Calculated properties

ordered W<sub>0.5</sub>Mo<sub>0.5</sub>Te<sub>2</sub> (Pmmn), sheet, 2 ML
functional: rev-vdW-DF2
electron affinity: 3.97 eV

Rh (Fm-3m), neutral He interstitial, 27-atom cell, from the pure elements
functional: r²SCAN
formation energy: 5.16 eV

Al<sub>4</sub>CuRu (P4/mmm), point defect Ru<sub>Al</sub><sup>0</sup>, 24-atom host supercell, chemical potentials taken from the elemental phases
functional: PET-MAD-S 1.6 (machine-learned potential)
formation energy: 1.05 eV

TaTiCN (R3m), point defect P<sub>N</sub>, with 14.3% phosphorus
functional: r²SCAN
lattice constant a: 3.123 Å
lattice constant c: 15.41 Å
mean distance from the doped site to its 6 nearest neighbours: 2.372 Å
change in volume per atom: 3.810 %

ordered Ta<sub>0.5</sub>Nb<sub>0.5</sub>C (R-3m), point defect V<sub>Nb</sub><sup>0</sup>, 28-atom host supercell, chemical potentials taken from the elemental phases
functional: r2SCAN+SOC
remark: doubtful: it includes the strain energy of another functional's geometry
formation energy: 3.85 eV

ordered Mg<sub>0.8</sub>Zn<sub>0.2</sub>O (R-3m), point defect V<sub>Zn</sub><sup>0</sup>, cell size N<sub>atoms</sub> = 40
functional: r²SCAN
remark: doubtful: two programs disagree under PBEsol
net spin moment of the cell: 2 μB
largest spin moment on one atom: 0.218 μB

α-cristobalite silica, (100) surface, film thickness 10.0 Å
functional: HSE
calculated smallest direct gap: 3.862 eV
measured: bulk SiO2 (P42/mnm): optical gap 8.75 eV (single crystal, 290 K, optical absorption threshold)

nickeline (NiAs) (P63/mmc), (11-20) surface, 7.3 Å film
functional: GGA-PBE
mean distance to the nearest neighbour: 2.361 Å
distance between the film's outermost nuclei: 5.609 Å
shortest distance between two atoms: 2.318 Å

SnGeSSe3 (P3m1), Bi substituting for Se (site 3 of 3), 1 in 12
functional: r2SCAN+D3(BJ)
substitution energy: 0.53 eV

α-cadmium sulphate (Pmn2<sub>1</sub>), (100) surface, film thickness 13.1 Å
functional: PBE+D3(BJ)
remark: doubtful: it includes the strain energy of another functional's geometry
surface energy: 0.64 J/m2

PbSnGe<sub>2</sub>Se<sub>4</sub> (Pm)
functional: DFT-LDA
formation energy: -0.33 eV/atom

Ta<sub>3</sub>TiC<sub>3</sub> (R3m), (11-20) surface, film thickness 4.6 Å
functional: GGA-PBE
remark: doubtful: it includes the strain energy of another functional's geometry
surface energy: 3.55 J/m2

ordered Ga<sub>0.5</sub>Al<sub>1.5</sub>O<sub>3</sub> (R3), point defect Zn<sub>Al</sub> (site 1 of 3), 1 out of 12
functional: PBE+D3(BJ)
remark: doubtful: it includes the strain energy of another functional's geometry
substitution energy: 6.04 eV

ZnCuO<sub>2</sub>, (110) film, ~8 Å slab cut parallel to {110} of the tetragonal parent structure, with Mg occupying the outermost Cu sites
functional: GGA-PBEsol
ionization energy: 4.50 eV

LaB6 (Pm-3m), neutral B vacancy, 28-atom cell
functional: r²SCAN
mean outward shift of the defect site's first shell of neighbours: -0.010 Å
largest shift of a host atom: 0.029 Å

Mo<sub>5</sub>Ti (P4/mmm)
functional: MACE-MPA-0 (machine-learned potential)
volume: 15.8 Å³/atom

Co2FeAl (P4/mmm), (110) surface, 4.0 Å film
functional: GGA-PBEsol
calculated band gap: 0.00 eV

Zr<sub>2</sub>Au (I4/mmm), (001) surface, film thickness 22.8 Å
functional: GGA-PBE
work function: 4.07 eV

beta-indium monoselenide
functional: HSE
calculated band gap: 1.16 eV
measured: band gap 1.34 eV (as the energy of the lowest free exciton, at 17 K, by optical absorption, on a single crystal)

TiCuGe (Cmcm), (100) surface, film thickness 7.5 Å
functional: GGA-PBE
work function: 4.07 eV

W4NbMoC6 (Cm)
functional: SevenNet-l3i5 (machine-learned potential)
transverse speed of sound in a polycrystal: 3.631 km/s
elastic Debye temperature: 547.4 K

LiCaAlF<sub>6</sub> (lithium calcium aluminum fluoride) (P312), (11-20) surface, film thickness 7.5 Å
functional: PBE+D3
ionization energy: 8.59 eV

ordered Hf<sub>0.25</sub>Zr<sub>0.75</sub>C (Cmmm), point defect Ti<sub>Hf</sub>, -2.4% biaxial strain in the (110) plane, 1/4 doping
functional: r²SCAN
substitution energy: 0.44 eV

NiAs-type platinum monobismuthide, (11-20) surface, film thickness 8.7 Å
functional: GGA-PBEsol
work function: 4.32 eV